First-principles data

Task: estimate the r2SCAN result for Pt$_2$Ni$_3$ (space group P2$_1$/m).
Answer: V/N 12.9 Å³ per atom

Task: estimate the r2SCAN result for W$_2$CuLaO$_8$ (space group P$\bar{1}$).
Answer: V/N 13.9 Å³ per atom

Q: What does r2SCAN+rVV10 give for InCu$_2$Bi$_2$O$_4$Se$_2$ (space group I4/mmm)?
A: The V/N is 16.2 Å³ per atom.

Q: What does r2SCAN give for Co$_8$V$_5$ (space group R$\bar{3}$m)?
A: The V/N is 11.9 Å³ per atom.

Q: What does r2SCAN give for In$_3$ZnCa$_6$ (space group P2$_1$/m)?
A: The V/N is 29.3 Å³ per atom.

Task: estimate the r2SCAN result for CaCeCuS4 (space group P21/m).
Answer: V/N 20.5 Å³ per atom

Q: What does r2SCAN give for Rh$_2$Cr (space group Cmcm)?
A: The V/N is 13.5 Å³ per atom.

Q: What does r2SCAN give for SnAl$_3$La$_2$ (space group Pmm2)?
A: The V/N is 26.3 Å³ per atom.

Q: What does r2SCAN give for Na3In(PO4)2 (space group C2/m)?
A: The V/N is 11.8 Å³ per atom.
Experiment gives Na3In(PO4)2 (P21/m) a volume of 11.85 Å³/atom (diffraction).

Q: What does r2SCAN give for Li$_2$SiSeS$_2$ (space group Cmc2$_1$)?
A: The V/N is 20.7 Å³ per atom.

Task: estimate the r2SCAN result for PdTiHf$_2$N (space group P4/mmm).
Answer: V/N 15.7 Å³ per atom

Task: estimate the r2SCAN result for AgNiMg$_2$ (space group P4/mmm).
Answer: V/N 15.9 Å³ per atom